Simulation summary

[r2SCAN meta-GGA] Cs2AuMnBr6 (1 0 0) [I4/mmm], slab thickness = 15.4 Å: ionization energy = 6.4 eV
[HSE06 hybrid DFT] NaLi2LaP2 (11-20) [P-3m1], slab thickness = 6.4 Å: electron affinity χ = 2.7 eV
[r2SCAN+D3(BJ)] scheelite-type LuVO4 [I4_1/a], Ti-for-Lu substitution (Ti_Lu), substituted fraction x = 1/4: total spin moment ms of the cell = 0.999 Bohr magnetons, maximum spin magnetic moment on a single atom = 0.711 Bohr magnetons
[r2SCAN meta-GGA] MoSi2-type Au2Al (1 0 1), slab thickness = 15.6 Å: vacuum work function = 4.8 eV
[HSE06 hybrid DFT] Pb2SeTe (1 0 0) [Pmn2_1], slab thickness = 6.8 Å: ionization energy = 4.9 eV
[optB88-vdW] Y4Zr3O12 [P-1], Ta substituting for Zr (site 2 of 2), 1 in 6: total spin moment ms of the cell = 1 Bohr magnetons, maximum spin magnetic moment on a single atom = 0.557 Bohr magnetons
[DFT-LDA] CoCNO2H5Cl2 [C2/c] (remark: doubtful): calculated widest band gap in the vicinity of the Fermi level = 0.887 eV
[r2SCAN meta-GGA] V2IrRh5 [Amm2]: volume = 13 Å³/atom
[DFT-LDA] filled skutterudite Co4SnSb12, neutral Sb on the Co site (SbCo), 34-atom supercell: N(E) within ~0.4 eV of EF = 0.433 states/eV per atom
[HSE06+D3(BJ)] KN2O2SF5 [P2_1/m], Cl-for-S substitution (ClS), substituted fraction x = 1/4: substitutional energy = 8.7 eV
[r2SCAN meta-GGA] BaAu2P4 [Fddd]: calculated widest band gap in the vicinity of the Fermi level = 0.457 eV, calculated E_LUMO − E_HOMO = 0.457 eV
[WC] SrCa2Pd2 [P4/mbm], (100) surface, 3.9 Å film: calculated energy gap = 0.0 eV
[BEEF-vdW] Y3Ru2Zn [P4/mmm] (remark: doubtful: it includes the strain energy of another functional's geometry): E_form = -0.4 eV/atom
[r2SCAN meta-GGA] TaNO [C2/m]: lattice constant a = 13.09 Å, lattice constant b = 3.864 Å, lattice constant c = 6.732 Å, crystal density = 8.639 g cm⁻³, mean NN distance = 1.947 Å, lattice angle β of the conventional cell = 107.7 ° [experimental value: a = 12.931, b = 3.874, c = 6.698 Å (powder X-ray diffraction, on the paper's own axes)]
[PET-OMat-S (machine-learned potential)] CaPtGe [P2_13]: E_form = -0.8 eV/atom
[HSE06 hybrid DFT] Ba4AgAuO6 [Cmcm], S-for-O substitution (SO) (site 3 of 3), substituted fraction x = 1/12: calculated widest band gap in the vicinity of the Fermi level = 3.200 eV, calculated E_LUMO − E_HOMO = 3.200 eV
[GAM] Zn6S3Se2Te [Cm], neutral Te-on-S antisite (site 1 of 3), 36-atom cell, from the pure elements (remark: doubtful: it includes the strain energy of another functional's geometry): defect formation energy = 1.3 eV
[optB88-vdW] Cu3AlTe4 [I-42m], neutral Cu vacancy (VCu) (site 1 of 2), relative to the pure elements, supercell of 32 atoms (remark: doubtful: it includes the strain energy of another functional's geometry): defect formation energy = 0.5 eV
[HSE06 hybrid DFT] Ti6Pb2O [P-3m1]: N(E) within ~0.4 eV of EF = 0.612 states/eV per atom
[r2SCAN+rVV10] Ni2Ge [P63/mmc], Mg substituting for Ge, 1 in 12: N(E) within ~0.4 eV of EF = 0.555 states/eV per atom
[MS1] Pb4STeSe2 [P4/mmm] (remark: doubtful: it includes the strain energy of another functional's geometry): mixing enthalpy with respect to P4/mmm Pb4STe3 and P4/mmm Pb4SSe3 = 8.556 meV/atom
[PET-MAD-S 1.6 (machine-learned potential)] TaRuSi [Pnma], (010) surface, 5.8 Å film: surface formation energy = 3.0 J/m^2
[DFT (PBEsol)] SrO3 [Aea2], (100) surface, 17.6 Å film: electron affinity χ = 1.9 eV
[HSE06+D3(BJ)] gamma-GaSe [R3m], Ta-for-Ga substitution (TaGa) (site 2 of 2), substituted fraction x = 1/14: calculated widest band gap in the vicinity of the Fermi level = 1.261 eV, calculated E_LUMO − E_HOMO = 1.261 eV, total spin moment ms of the cell = 2 Bohr magnetons, maximum spin magnetic moment on a single atom = 1.241 Bohr magnetons [experimental value: undoped GaSe (R3m): band gap 2.0 eV]